## SrCaZr2O6 in P4/mmm
PBEsol results
volume: 13.9 Å³/atom

## KRuHf2O6 in C2/m
PBE results
volume: 15.3 Å³/atom

## YSc in P-6m2, +1.5% strain applied along the [0001] axis
PBEsol results
volume: 27.6 Å³/atom

## VAl in P4/mmm
LDA results
volume: 13.5 Å³/atom

## YAlB2N4 in P3m1
PBEsol results
volume: 9.5 Å³/atom

## Ge3SnI8 in P3m1
optB88-vdW results
volume: 37.8 Å³/atom

## TiMn2 in P63/mmc, +1.2% (0001) biaxial strain
PBE results
volume: 12.8 Å³/atom
observed: unstrained TiMn2 (P63/mmc): volume 13.38 Å³/atom (diffraction)

## cubic perovskite PbSnO3
PBEsol results
volume: 13.6 Å³/atom
observed: PbSnO3 (Fd-3m): volume 15.39 Å³/atom (diffraction)

## GaGe2SbSe5 in P3m1
rev-vdW-DF2 results
volume: 23.5 Å³/atom

## AlBAs2 in R3m, +3% strain applied along the [0001] axis
PET-OMAD-S (machine-learned potential) results
volume: 18.5 Å³/atom

## MgSiO3 in Pbcn
rigid-ion Morse (force field) results
volume: 11.0 Å³/atom
observed: volume 11.19 Å³/atom (diffraction)

## BaCaZr2O6 in Pmm2
PBEsol results
volume: 14.4 Å³/atom